Computed values

- Ti$_2$GeSi (Amm2): HSE06 (remark: doubtful: it includes the strain energy of another functional's geometry) ΔH$_f$ -0.47 eV per atom
- lanthanum orthoniobate (F$\bar{4}$3m): SevenNet-0+D3(BJ) (machine-learned potential) (remark: without LO-TO splitting) highest-frequency Γ mode without LO–TO splitting 922 cm^-1 [measured: LaNbO4 (monoclinic fergusonite, C2/c): highest zone-centre phonon 803.4 cm⁻¹ (powder, 300 K, Raman spectroscopy)]